Computed values

compound & space group & case & method & remark & result & lab value \\
\hline
ordered Mg0.5Cd0.25Zn0.25Se & Cm & +1.6% equibiaxial strain in (001) & MACE-MPA-0 (machine-learned potential) & - & cell volume per atom 27.5 Å^3/atom & - \\
In2GaAlP4 & I-4 & - & SCAN & - & calculated energy band gap 1.84 eV & Al0.25Ga0.25In0.5P (alloy, F-43m): band gap 2.25 eV (disordered alloy, at direct-indirect crossover composition) \\
NaHTe & P21/m & - & AM05 & - & Debye temperature from elastic wave velocities 150.6 K & - \\
Sn2ZnO2Cl2 & C2/m & - & r²SCAN+rVV10 & - & lowest zone-center optical phonon frequency (negative if imaginary) 83.59 cm-1 & - \\
MgMn2NAs & Cmcm & - & PBEsol & without LO-TO splitting & highest optical phonon frequency at Γ 881 cm-1 & - \\
InCu2Sb & R-3m & - & HSE06 & doubtful: it relaxed to a cell whose proportions differ from the given one's by over 8% & stiffness matrix element C44 1.74 GPa & - \\
stannite-type CuZn2GaSe4 & - & - & PBEsol & without LO-TO splitting & highest optical phonon frequency at Γ 241 cm-1 & - \\
MgLaScPt2 & F222 & - & r²SCAN & - & lattice constant a 5.968 Å; unit-cell parameter b 5.974 Å; unit cell dimension c 12.30 Å; density ρ 9.059 g/cm³; mean distance to the closest neighbouring atom 2.827 Å; average distance d_avg from La to the 8 nearest atoms 3.287 Å & - \\
Au3Cu & I4/mmm & +2.4% equibiaxial strain in (100) & PBEsol & without LO-TO splitting & highest optical phonon frequency at Γ 161 cm-1 & - \\
Fe7NiN2 & I4/mmm & - & HSE06 & - & cell volume per atom 11.2 Å^3/atom & - \\
GaAsTe2 & R-3m & - & WC & - & density of states within about 0.2 eV of the Fermi energy 0.186 states/eV per atom; mean Fermi velocity ⟨v_F⟩ 5.345 10⁵ m/s & - \\
ZnSnSSe & Cm & - & PBEsol & - & E_form -0.44 eV per atom & - \\
MgHgBeS3 & Imm2 & - & PET-OMAD-S (machine-learned potential) & - & Hill-averaged shear modulus G_H 22.22 GPa; isotropic Young's modulus in the Voigt–Reuss–Hill (VRH) scheme 60.07 GPa; Poisson's ratio (Voigt–Reuss–Hill average) 0.352; aggregate compressional wave velocity V_P 4.637 km/s; polycrystalline transverse sound velocity 2.217 km/s; Debye temperature from elastic wave velocities 272.5 K & - \\
CsRbNa4Cu2S4 & Cmmm & - & r²SCAN & - & m_e* 0.38 m_e & - \\
ordered Mg0.4Cd0.6S & Imm2 & - & PBEsol & - & mean clamped-ion dielectric constant 5.294; directionally averaged long-wavelength refractive index 2.301 & - \\
La4CdNiO4 & Cmmm & - & PBEsol & doubtful: the cell and its end members may not have kept one structure & mixing enthalpy with respect to I4/mmm La2CdO2 and I4/mmm La2NiO2 20.79 meV/atom & - \\
CaAgSiGe2 & I4mm & - & PET-OMat-S (machine-learned potential) & - & cell volume per atom 20.8 Å^3/atom & - \\
Ca4BiTe2Br & I4/mmm & at 1.5 GPa & PBEsol0 & - & calculated direct gap E_g,dir 2.174 eV & - \\
LuHBr2 & P63/mmc & - & PET-OMAD-S+D3(BJ) (machine-learned potential) & - & E_form -1.57 eV per atom & - \\
In3BN2P2 & P-4m2 & - & r²SCAN & without LO-TO splitting & highest optical phonon frequency at Γ 645 cm-1 & - \\
Y4HfRu & P4/mmm & lattice fixed to that of Sc4HfRu & r²SCAN & - & density of states within about 0.2 eV of the Fermi energy 0.944 states/eV per atom; direction-averaged ω_p 4.038 eV; intraband plasma frequency ω_p (E ∥ ab) 4.356 eV; Drude plasma energy ħω_p along the c axis 3.314 eV; direction-averaged ρλ 12.19 10⁻¹⁶ Ω m²; resistivity–mean free path product in the basal plane 10.25 10⁻¹⁶ Ω m² & - \\
MgCd2Sn2Se5 & R3m & - & r²SCAN & - & density of states within about 0.2 eV of the Fermi energy 0.020 states/eV per atom & - \\
Ga5As4Sb & Cm & - & GFN1-xTB (tight binding) & - & cell volume per atom 25.0 Å^3/atom & - \\
ordered RbAl0.75Ga0.25Si0.5Ge0.5 & Imm2 & - & PBEsol & - & bulk modulus B_0 32 GPa & - \\
Ti2CuAg3 & P-6m2 & (11-20) in-plane biaxial strain of +1.5%, no out-of-plane cell relaxation & LDA (VWN) & - & density of states within about 0.2 eV of the Fermi energy 0.806 states/eV per atom & - \\
ordered Mg0.75Zn0.25S & P-43m & - & HLE16 & - & calculated energy band gap 4.47 eV & - \\
La4SnSeS2 & I-4m2 & - & r²SCAN & - & density ρ 5.850 g/cm³; mean distance to the closest neighbouring atom 3.003 Å; lattice constant a 6.155 Å; unit cell dimension c 12.25 Å; average distance d_avg from Se to the 6 nearest atoms 3.095 Å; average distance d_avg from S to the 6 nearest atoms 3.045 Å & - \\
pyrite-type iridium dioxide & - & - & PBEsol & - & cell volume per atom 9.6 Å^3/atom & IrO2 (P42/mnm): volume 10.68 Å³/atom (diffraction) \\
CrFe2GaC & P4/mmm & - & PBEsol & - & cell volume per atom 10.5 Å^3/atom & - \\
Na4Au2PBi & Amm2 & - & HISS & without LO-TO splitting & highest optical phonon frequency at Γ 324 cm-1 & - \\
IrPd2Al4 & Cmmm & - & PET-OMat-S (machine-learned potential) & - & Hill-averaged shear modulus G_H 65.00 GPa; isotropic Young's modulus in the Voigt–Reuss–Hill (VRH) scheme 169.5 GPa; Poisson's ratio (Voigt–Reuss–Hill average) 0.304; aggregate compressional wave velocity V_P 5.437 km/s; polycrystalline transverse sound velocity 2.885 km/s; Debye temperature from elastic wave velocities 384.3 K & - \\
ordered MgHf0.5Ti0.5N2 & P2/m & - & PBEsol & - & calculated energy band gap 0.53 eV & - \\